Computed values

## spinel Al2ZnS4
GGA-PBEsol results
volume: 17.7 Å³ per atom
experiment: volume 17.88 Å³/atom (diffraction)

## orthorhombic PtSi (Pnma)
GGA-PBE results
volume: 15.5 Å³ per atom
experiment: volume 14.79 Å³/atom (diffraction)

## Cd4Te3Se (P-43m)
vdW-DF-cx results
volume: 32.6 Å³ per atom

## NbV2C3 (P-3m1)
r²SCAN results
volume: 9.7 Å³ per atom

## Al3InSb3N (R3m)
MACE-MPA-0 (machine-learned potential) results
volume: 24.8 Å³ per atom

## MgZn3Te4 (P-43m)
PET-OMat-S (machine-learned potential) results
volume: 30.8 Å³ per atom

## BiSbAs2O10 (P-1)
GGA-PBE results
volume: 14.8 Å³ per atom

## TeSe5 (P1)
PBE+D3(BJ) results
volume: 25.7 Å³ per atom

## ScYB4 (Pmmm)
r²SCAN results
volume: 11.2 Å³ per atom

## rock-salt PbSe (Fm-3m)
GFN1-xTB (tight binding) results
volume: 26.0 Å³ per atom
experiment: volume 28.45 Å³/atom (120 K, diffraction)

## Cr8CN3 (C222)
GGA-PBE results
volume: 9.7 Å³ per atom

## L12 Pd3Cu
MEAM (force field) results
volume: 13.8 Å³ per atom

## Zn5SeTe4 (R3m)
Stillinger-Weber (force field) results
volume: 27.2 Å³ per atom

## B1 ScSb
PET-OMAD-S (machine-learned potential) results
volume: 24.4 Å³ per atom
experiment: volume 25.14 Å³/atom (diffraction)

## Bi2SbAsSeTe5 (Pm)
PBE+D3(BJ) results
volume: 30.8 Å³ per atom

## ZrHfCN (R3m)
GGA-PBEsol results
volume: 12.0 Å³ per atom

## B19 PtMo
GGA-PBE results
volume: 15.3 Å³ per atom

## TiO2 (P3_221)
GGA-PBEsol results
volume: 19.7 Å³ per atom
experiment: TiO2 (P42/mnm): volume 10.38 Å³/atom (diffraction)

## Zn3Mg2O5 (C2/m)
GGA-PBE results
volume: 10.0 Å³ per atom

## B1 LiCl
r²SCAN results
volume: 16.8 Å³ per atom
experiment: volume 17.00 Å³/atom (diffraction)

## NaKCl2 (Cmcm)
GGA-PBEsol results
volume: 28.0 Å³ per atom

## In3AlSbAs3 (R3m)
GGA-PBEsol results
volume: 28.3 Å³ per atom

## Fe2CdSr3O6 (C2/m)
GGA-PBE results
volume: 14.5 Å³ per atom

## Zn2HgCd2S5 (Cm)
PET-OMAD-S (machine-learned potential) results
volume: 22.4 Å³ per atom